Simulation summary

When platinum arsenide (PtAs$_2$) [P$\bar{3}$m1] (initialized in the P31m phase) is calculated with MACE-MPA-0 (machine-learned potential) (remark: doubtful: it includes the strain energy of another functional's geometry), the energy of formation is -0.17 eV per atom. As measured, PtAs2 (Pa-3) has a formation enthalpy of -175.7 kJ/mol (powder, 298 K, torsion effusion decomposition pressures).